Computed values

With MACE-MPA-0 (machine-learned potential), we obtain for β-MnNi (-0.5% equibiaxial strain in (001)) a volume per atom of 13 Å^3/atom. In the lab, unstrained MnNi (Pm-3m) shows a volume of 13.23 Å³/atom (diffraction).
Calculations on Pt3RuZr2Si4 (P-4m2, tetragonal) (external pressure of 10 GPa) with MS-PBEl yield a volume per atom of 15 Å^3/atom.